crystal & space group & system & theory & remark & result & measured \\
\hline
HgAuAlO₄ & R3m, No. 160 & - & PBEsol+D3(BJ) & doubtful: it includes the strain energy of another functional's geometry & energy of formation -0.99 eV/atom & - \\
10H-zinc monosulfide & P6₃mc, No. 186 & -1.6% biaxial strain in the (0001) plane & r2SCAN meta-GGA & - & lattice constant a 3.748 Å; lattice constant c 31.43 Å; density 4.232 g/cm³; mean distance to the nearest neighbour 2.313 Å; shortest distance from S to its first shell of neighbours 2.312 Å; longest distance from S to its first shell of neighbours 2.330 Å & unstrained ZnS (wurtzite 10H, P63mc): a = 3.824, c = 31.2 Å; unstrained ZnS (β, hexagonal 6mm, P63mc): density = 4.1 g/cm³ (single crystal) \\
ordered Sc₀.₅Al₀.₅N & P4/mmm, No. 123 & -2% uniaxial strain along [100] & DFT (PBEsol) & - & lattice constant c 4.337 Å; density 4.234 g/cm³; mean distance to the nearest neighbour 2.126 Å; shortest distance from Al to its first shell of neighbours 2.126 Å; longest distance from Al to its first shell of neighbours 2.168 Å; mean transverse strain 0.371 % & - \\
TiW & Cmmm, No. 65 & -3% biaxial strain in the (001) plane & r2SCAN+rVV10 & - & density of states within about 0.2 eV of the Fermi level 1.319 states/eV per atom; mean Fermi velocity 4.256 10⁵ m/s & - \\
cubic lead(II) zirconate & - & - & SevenNet-l3i5 (machine-learned potential) & - & volume 14.9 Å³/atom & PbZrO3 (Pbam): volume = 14.27 Å³/atom (100 K, diffraction) \\
Rh₂Co₄CuAl₇ & Amm2, No. 38 & +3.6% shear strain between [100] and [010] & DFT (PBEsol) & - & mean distance to the nearest neighbour 2.449 Å; shortest distance from Rh to its first shell of neighbours 2.459 Å; longest distance from Rh to its first shell of neighbours 2.954 Å & - \\
AgS & C2/c, No. 15 & - & DFT-LDA & - & density of states within about 0.2 eV of the Fermi level 0.381 states/eV per atom; mean Fermi velocity 5.874 10⁵ m/s & - \\
ordered Hf₀.₅Ti₀.₅Si & P2₁/m, No. 11 & +1% uniaxial strain along [010] & PET-OMat-S (machine-learned potential) & - & volume 16.2 Å³/atom & - \\
MgPbSSe & R3m & - & PET-OMAD-S (machine-learned potential) & - & energy of formation -0.92 eV/atom & - \\
ordered K₀.₅Li₀.₅TaO₃ & R3, No. 146 & - & r2SCAN meta-GGA & doubtful: the cell is unstable against strain in DFT & elastic constant C11 170.4 GPa; elastic constant C12 17.88 GPa; elastic constant C13 34.01 GPa; elastic constant C33 224.4 GPa; elastic constant C44 -106.9 GPa & - \\
CeMg2Si2-type BaPd₂As₂ & - & - & LAK & doubtful: it includes the strain energy of another functional's geometry & energy of formation -0.74 eV/atom & - \\
La₂Y₂Lu₂O₉ & P3m1, No. 156 & +1.2% uniaxial strain along [0001] & r2SCAN meta-GGA & - & theoretical band gap 4.04 eV & - \\
GaBAsSb & Pmm2 & +3% uniaxial strain along [100] & AM05 & doubtful & density of states within about 0.2 eV of the Fermi level 0.040 states/eV per atom & - \\
ordered ZnSe₀.₅Te₀.₅ & R3m, No. 160 & - & PET-MAD-S 1.6+D3(BJ) (machine-learned potential) & - & volume 25.1 Å³/atom & - \\
Na₆SbBi & P6̄m2, No. 187 & - & DFT (PBE) & doubtful & shear modulus (Hill average) 10.64 GPa; Young's modulus (Hill average) 26.49 GPa; elastic constant C11 36.42 GPa; elastic constant C12 14.86 GPa; elastic constant C13 3.32 GPa; elastic constant C33 40.38 GPa & - \\
normal spinel magnesium orthostannate & Fd3̄m, No. 227 & - & r2SCAN meta-GGA & - & lowest optical phonon at the zone centre (negative if imaginary) 152.7 cm⁻¹; mean electronic relative permittivity 3.510; long-wavelength refractive index (mean over directions) 1.873; birefringence (extraordinary less ordinary index) 0.000 & - \\
LiAgF₂ & I4₁/amd, No. 141 & - & r2SCAN meta-GGA & - & theoretical band gap 0.87 eV & - \\
Mg7SeSTe5 & Cm & - & PET-MAD-S 1.6 (machine-learned potential) & - & shear modulus (Hill average) 14.58 GPa; Young's modulus (Hill average) 38.91 GPa; Poisson's ratio (Hill average) 0.334; longitudinal speed of sound in a polycrystal 4.062 km/s; transverse speed of sound in a polycrystal 2.028 km/s; elastic Debye temperature 216.2 K & - \\
ordered Sn₀.₁₂₅Si₀.₈₇₅ & P4̄m2, No. 115 & on the lattice of GeSi7 & GFN1-xTB (tight binding) & - & bulk modulus 100 GPa & - \\
Zr4CoPt3Si4 & Pm & - & r2SCAN meta-GGA & doubtful: it includes the strain energy of another functional's geometry & energy of formation -1.13 eV/atom & - \\
W₂N (ditungsten nitride) & P3̄m1, No. 164 & - & DFT (PBEsol) & - & theoretical band gap 0.00 eV & - \\
ordered AlP₀.₄As₀.₆ & I4̄m2, No. 119 & -1% uniaxial strain along [100] & DFT (PBEsol) & - & static permittivity 11.1 & - \\
AgCu₂Sn & R3̄m, No. 166 & at 3 GPa & LDA (VWN) & - & density of states within about 0.2 eV of the Fermi level 0.230 states/eV per atom & - \\
HfNbCN & R3m, No. 160 & - & DFT (PBEsol) & - & volume 11.3 Å³/atom & - \\
CuIn₂Sn₂ & I4/mmm, No. 139 & - & optB88-vdW & - & energy of formation 0.09 eV/atom & - \\
Si₃C₂ & R3m, No. 160 & -4.5% biaxial strain in the (0001) plane & GFN1-xTB (tight binding) & - & density of states within about 0.2 eV of the Fermi level 0.162 states/eV per atom & - \\
GdCoNi₄ & Cmmm, No. 65 & +1.5% uniaxial strain along [100], other dimensions held & DFT (PBEsol) & - & net moment 1.61 μB/atom & - \\
Bi₂InSbTe₆ & R3m, No. 160 & -1.2% biaxial strain in the (0001) plane & PBE+D3(BJ) & doubtful & density of states within about 0.2 eV of the Fermi level 0.073 states/eV per atom & - \\
Ca₂SrP₂O₈ & R3̄m, No. 166 & +3.6% uniaxial strain along [0001] & PET-OMAD-S (machine-learned potential) & - & volume 11.9 Å³/atom & - \\
ordered ScIn₀.₅Al₀.₅O₃ & R3, No. 146 & -2% biaxial strain in the (0001) plane & r2SCAN meta-GGA & - & mean electron mass 0.56 m_e & - \\
Al₃Ga₂N₃As₂ & Cm, No. 8 & - & DFT (PBEsol) & - & energy of formation -0.58 eV/atom & - \\
Co₄Ag₃Al₇ & P3m1, No. 156 & - & EAM (force field) & doubtful: it relaxed to a cell whose proportions differ from the given one's by over 8% & shear modulus (Hill average) 35.71 GPa; Young's modulus (Hill average) 95.60 GPa; elastic constant C11 174.8 GPa; elastic constant C12 92.10 GPa; elastic constant C13 62.29 GPa; elastic constant C33 127.0 GPa & - \\